DFT results

With r²SCAN+U, we obtain for ScV2O6 (space group Cm, monoclinic) a slope of E_g versus pressure of -22.3 meV/GPa, a computed hydrostatic deformation potential of the gap (dE_g/dlnV) of 2.99 eV, a computed V(∂E_g^dir/∂V) of 2.99 eV, a fractional change in magnetic moment per fractional change in volume of 0.20 and a bulk modulus under hydrostatic loading of 134 GPa. With r²SCAN+rVV10, we obtain for Nb3TeI7 (space group P6_3mc, hexagonal) a slope of E_g versus pressure of -4.1 meV/GPa, a computed hydrostatic deformation potential of the gap (dE_g/dlnV) of 0.10 eV, a computed V(∂E_g^dir/∂V) of 0.10 eV and a bulk modulus under hydrostatic loading of 24.6 GPa. Calculations on lithium tetraselenophosphate (Li3PSe4) (space group P-43m, cubic) with r²SCAN+rVV10 yield a slope of E_g versus pressure of -193 meV/GPa, a computed hydrostatic deformation potential of the gap (dE_g/dlnV) of 1.90 eV, a computed V(∂E_g^dir/∂V) of 1.74 eV and a bulk modulus under hydrostatic loading of 9.8 GPa. Calculations on ZrSiTe4 (space group Cmc2_1, orthorhombic) with r²SCAN+rVV10 yield a slope of E_g versus pressure of -79.5 meV/GPa, a computed hydrostatic deformation potential of the gap (dE_g/dlnV) of 2.11 eV, a computed V(∂E_g^dir/∂V) of 2.86 eV and a bulk modulus under hydrostatic loading of 26.5 GPa. Calculations on GeS2 (space group P42/nmc) with r²SCAN+rVV10 yield a slope of E_g versus pressure of 42.7 meV/GPa, a computed hydrostatic deformation potential of the gap (dE_g/dlnV) of -1.09 eV, a computed V(∂E_g^dir/∂V) of 0.08 eV and a bulk modulus under hydrostatic loading of 25.6 GPa. Experimentally, GeS2 (amorphous) has a bulk modulus of 13.5 GPa. With r²SCAN+rVV10, we obtain for AgGaGeSe4 (space group I-4, tetragonal) a slope of E_g versus pressure of 27.7 meV/GPa, a computed hydrostatic deformation potential of the gap (dE_g/dlnV) of -1.03 eV and a bulk modulus under hydrostatic loading of 37.1 GPa. Calculations on Er2Mn2O7 pyrochlore with r²SCAN+U (remark: 4f levels left out; 4f moments left out) yield a slope of E_g versus pressure of 26.1 meV/GPa, a computed hydrostatic deformation potential of the gap (dE_g/dlnV) of -5.61 eV, a computed V(∂E_g^dir/∂V) of -6.20 eV, a fractional change in magnetic moment per fractional change in volume of 0.61 and a bulk modulus under hydrostatic loading of 215 GPa. Calculations on SrPt2S4 (space group P2_1/m, monoclinic) with r2SCAN yield a slope of E_g versus pressure of -17.8 meV/GPa, a computed hydrostatic deformation potential of the gap (dE_g/dlnV) of 0.99 eV, a computed V(∂E_g^dir/∂V) of 1.64 eV and a bulk modulus under hydrostatic loading of 55.4 GPa. Calculations on Ag2MgSiTe4 (space group I-42m, tetragonal) with r²SCAN+rVV10 yield a slope of E_g versus pressure of 55.5 meV/GPa, a computed hydrostatic deformation potential of the gap (dE_g/dlnV) of -2.57 eV, a computed V(∂E_g^dir/∂V) of -2.57 eV and a bulk modulus under hydrostatic loading of 46.3 GPa. Calculations on Cu7P12S9Br7 (space group P6_3mc, hexagonal) with r2SCAN yield a slope of E_g versus pressure of 5.4 meV/GPa, a computed hydrostatic deformation potential of the gap (dE_g/dlnV) of -0.13 eV and a bulk modulus under hydrostatic loading of 23.8 GPa. Calculations on Tl2Te3O7 (space group P-1, triclinic) with r2SCAN yield a slope of E_g versus pressure of -67.8 meV/GPa, a computed hydrostatic deformation potential of the gap (dE_g/dlnV) of 1.50 eV, a computed V(∂E_g^dir/∂V) of 1.05 eV and a bulk modulus under hydrostatic loading of 22.2 GPa. With r²SCAN+U, we obtain for tetragonal iron(II) chromite a slope of E_g versus pressure of -0.8 meV/GPa, a computed hydrostatic deformation potential of the gap (dE_g/dlnV) of 0.16 eV, a computed V(∂E_g^dir/∂V) of 0.29 eV, a fractional change in magnetic moment per fractional change in volume of 0.23 and a bulk modulus under hydrostatic loading of 193 GPa. As measured, FeCr2O4 (normal spinel, Fd-3m) has a bulk modulus of 184.8 GPa (literature compression study). Calculations on Li3YSe3 (space group R-3) with r2SCAN yield a slope of E_g versus pressure of -28.0 meV/GPa, a computed hydrostatic deformation potential of the gap (dE_g/dlnV) of 1.15 eV, a computed V(∂E_g^dir/∂V) of 0.23 eV and a bulk modulus under hydrostatic loading of 41.0 GPa. With r²SCAN+U, we obtain for MnBO3 (space group C2/c) a slope of E_g versus pressure of -8.3 meV/GPa, a computed hydrostatic deformation potential of the gap (dE_g/dlnV) of 1.22 eV, a computed V(∂E_g^dir/∂V) of 1.78 eV, a fractional change in magnetic moment per fractional change in volume of 0.23 and a bulk modulus under hydrostatic loading of 147 GPa. Calculations on Gd2GeI2 (space group P-3m1) with r²SCAN+rVV10 yield a slope of E_g versus pressure of -78.9 meV/GPa, a computed hydrostatic deformation potential of the gap (dE_g/dlnV) of 1.96 eV, a computed V(∂E_g^dir/∂V) of 1.96 eV, a fractional change in magnetic moment per fractional change in volume of 0.01 and a bulk modulus under hydrostatic loading of 24.8 GPa. Calculations on Li5TaO5 (space group C2/c, monoclinic) with r2SCAN yield a slope of E_g versus pressure of 17.6 meV/GPa, a computed hydrostatic deformation potential of the gap (dE_g/dlnV) of -1.44 eV, a computed V(∂E_g^dir/∂V) of -1.38 eV and a bulk modulus under hydrostatic loading of 81.8 GPa.